{"compound": "6H-SiC", "space_group": "P63mc", "system": "started as P63mc", "method": "GGA-PBE", "remark": "without LO-TO splitting", "top zone-centre optical mode [cm^-1]": 919, "experimental value": "SiC (3-layer polytype, F-43m): highest zone-centre phonon = 795 cm⁻¹ (Raman)"}
{"compound": "Ba2InBi", "space_group": "Amm2", "system": "+3.6% shear strain between [100] and [001]", "method": "r2SCAN meta-GGA", "D(E) averaged from about 0.2 eV below to about 0.2 eV above EF [states/eV per atom]": 0.513, "Fermi velocity averaged over the Fermi surface [10⁵ m/s]": 3.371}
{"compound": "PtWSe4", "space_group": "P2/m", "system": "at 1 GPa", "method": "rev-vdW-DF2", "D(E) averaged from about 0.2 eV below to about 0.2 eV above EF [states/eV per atom]": 0.546}
{"compound": "PbFCl-type zirconium oxysulfide", "system": "-3% uniaxial strain along [110]", "method": "GGA-PBEsol", "ΔE vs. the undeformed cell [meV atom⁻¹]": 11.30, "uniaxial stress (+ tensile, − compressive) [GPa]": -9.108}
{"compound": "alpha-SnCN2H5I3", "space_group": "Amm2", "method": "revPBE", "theoretical lowest direct bandgap [eV]": 0.576}
{"compound": "Ge5SiC2", "space_group": "R3m", "method": "GGA-PBE", "D(E) averaged from about 0.2 eV below to about 0.2 eV above EF [states/eV per atom]": 0.077}
{"compound": "anti-CdI2-type tantalum hemicarbide", "system": "+2.4% biaxial strain in the (0001) plane, other dimensions held", "method": "GGA-PBEsol", "remark": "without LO-TO splitting", "top zone-centre optical mode [cm^-1]": 624}
{"compound": "Hg2PBr", "space_group": "R3m", "system": "+1.5% biaxial strain in the (0001) plane", "method": "DFT-LDA", "atomic volume [Å^3/atom]": 28.2}